Computed values

In the lab, GaSe (P63mc) shows a band gap of 3.5 eV (film, 1 layer, 77 K, scanning tunnelling spectroscopy). We ran GAM on δ-GaSe [P63mc] (-2% uniaxial strain along [1-100]) and found that its theoretical direct gap E_g,dir is 1.287 eV. We ran HSE on trigonal ZrHf2SSe5 [P3m1, No. 156] and found that its theoretical direct gap E_g,dir is 1.742 eV. When AlBAs2 [R3m] (-3% uniaxial strain along [1-100], other dimensions held) is calculated with LDA+SOC (remark: doubtful: the gap is so narrow that the bands may be crossed or inverted), the theoretical direct gap E_g,dir is 0.515 eV. When orthorhombic B3NP2 [Imm2, No. 44] (+1.2% [001] uniaxial strain) is calculated with evGW@r2SCAN, the theoretical direct gap E_g,dir is 2.217 eV. We ran HISS+SOC on Mg2Ta2O7 [Fd-3m] and found that its theoretical direct gap E_g,dir is 5.277 eV. We ran r²SCAN on orthorhombic CaMgPd2O6 [Amm2, No. 38] and found that its theoretical direct gap E_g,dir is 1.453 eV. We ran HSE on LiTaPtZn [F-43m] and found that its theoretical direct gap E_g,dir is 1.544 eV. When hexagonal LaCO3F [P-62m, No. 189] (strained +1.2% in shear between [0001] and [11-20]) is calculated with HSE, the theoretical direct gap E_g,dir is 7.031 eV. When tetragonal RbCl2 [I4/mmm, No. 139] is calculated with B1WC, the theoretical direct gap E_g,dir is 4.216 eV. When B7P2As3Sb2 [R3m] (+2.4% biaxial strain in the (11-20) plane) is calculated with CAM-B3LYP, the theoretical direct gap E_g,dir is 4.641 eV, the E_strain is 17.92 meV/atom and the mean biaxial stress (tension positive) is 8.034 GPa. When wolframite-type gallium tantalate (under uniaxial strain of +1% in the [100] direction, other dimensions fixed) is calculated with HSE, the theoretical direct gap E_g,dir is 5.346 eV. When tetragonal K2AgSbO4 [I-4, No. 82] (biaxially strained by -2% in the (001) plane) is calculated with r²SCAN, the theoretical direct gap E_g,dir is 1.262 eV. When orthorhombic ordered Mg0.75Zn0.25Se [Cmmm, No. 65] is calculated with LDA (VWN), the theoretical direct gap E_g,dir is 0.504 eV. We ran revM11 on trigonal BeCd2Se3 [P3m1, No. 156] and found that its theoretical direct gap E_g,dir is 6.299 eV. When orthorhombic LaLu3S4F4 [Imm2, No. 44] is calculated with HSE, the theoretical direct gap E_g,dir is 3.260 eV. When HfGeO4 [I41/a] is calculated with GGA-PBEsol, the theoretical direct gap E_g,dir is 4.284 eV. Experiment gives unstrained Al2Se3 (Cc) a band gap of 3.1 eV. When monoclinic aluminum selenide [Cc, No. 9] (biaxially strained by -2% in the (001) plane) is calculated with HISS, the theoretical direct gap E_g,dir is 3.496 eV, the E_strain is 4.593 meV/atom and the mean biaxial stress (tension positive) is -1.578 GPa. When monoclinic Ca4O3F2 [C2/m, No. 12] is calculated with HSE, the theoretical direct gap E_g,dir is 5.645 eV. We ran r2SCAN50+SOC on monoclinic VBiO5 [C2/c, No. 15] (biaxially strained by +1.5% in the (001) plane) and found that its theoretical direct gap E_g,dir is 5.335 eV. In the lab, In0.5Ga0.5P (alloy, F-43m) shows a band gap of 1.92 eV (298 K, totally disordered alloy, near 1:1 Ga:In). We ran GLLB-SC on CuAu-ordered In0.5Ga0.5P and found that its theoretical direct gap E_g,dir is 1.772 eV. We ran HSE on triclinic Ag4S3O3 [P1, No. 1] (+2% biaxial (100) strain at constant perpendicular cell length) and found that its theoretical direct gap E_g,dir is 0.900 eV. When tetragonal AgZnVO4 [I-4, No. 82] is calculated with GGA-PBEsol, the theoretical direct gap E_g,dir is 2.143 eV. When rhombohedral CsZn2BO3Cl2 [R32, No. 155] is calculated with GGA-PBEsol, the theoretical direct gap E_g,dir is 4.255 eV. We ran HSE on hexagonal ordered Si0.5Sn0.5 [P-6m2, No. 187] (biaxially strained by -0.8% in the (0001) plane) and found that its theoretical direct gap E_g,dir is 0.808 eV, its E_strain is 1.745 meV/atom and its mean biaxial stress (tension positive) is -1.327 GPa.